Computed values

cubic CaZrO3 (Pm-3m) | PBEsol | volume 13.8 Å³/atom; vs experiment: volume = 12.99 Å³/atom (diffraction)
ordered Hg0.25Mg0.75O (#115) | AM05 (remark: without LO-TO splitting) | top optical phonon 600 cm-1
Bi6 Ca4 O13 (#38) | HSE06 | calculated band gap 2.93 eV; vs experiment: band gap = 2.82 eV (powder, diffuse reflectance)
lithium aluminum disulfide (#122) | HSE06+BSE | refractive index at 589 nm with excitons 2.200